First-principles data

calcite-type FeBO<sub>3</sub> by DFT-r2SCAN => cell length a 4.625 angstrom, lattice parameter c 14.45 angstrom, D<sub>calc</sub> 4.269 g/cm3, mean distance to the closest neighbouring atom 1.509 angstrom, shortest Fe nearest-neighbour distance 2.025 angstrom, maximum first-shell Fe–neighbour separation r<sub>max</sub> 2.025 angstrom; vs experimental value: a = 4.626, c = 14.493 Å (rhombohedral calcite structure, single crystal), density = 4.28 g/cm³ (trigonal, 298 K, X-ray density)
ordered Zr<sub>0.8</sub>Ti<sub>0.2</sub>Mg [P4/mmm] by TASK => N(E) within ~0.2 eV of E<sub>F</sub> 0.521 states/eV per atom